Computed values

Ga2AlP3 (Cm) (at 1 GPa) was studied in WC, where its computed smallest direct gap equals 1.485 eV. Within PBEsol, zeta-phase C3Ta4 is found to have a cell volume per atom of 12.1 Å³/atom. S2Se6Sn3W (#156) was studied in r2SCAN+rVV10, where its mass density equals 6.312 g/cm^3, its avg. NN distance rNN equals 2.653 Å, its cell parameter a equals 3.598 Å, its c lattice constant equals 25.29 Å and its average distance from the Sn site to its 6 nearest neighbors equals 2.679 Å. hcp copper (+4.5% biaxial strain in the (0001) plane) was studied in HSE06, where its cell volume per atom equals 12.8 Å³/atom. Measurements on unstrained Cu (Fm-3m) find a volume of 11.81 Å³/atom (diffraction).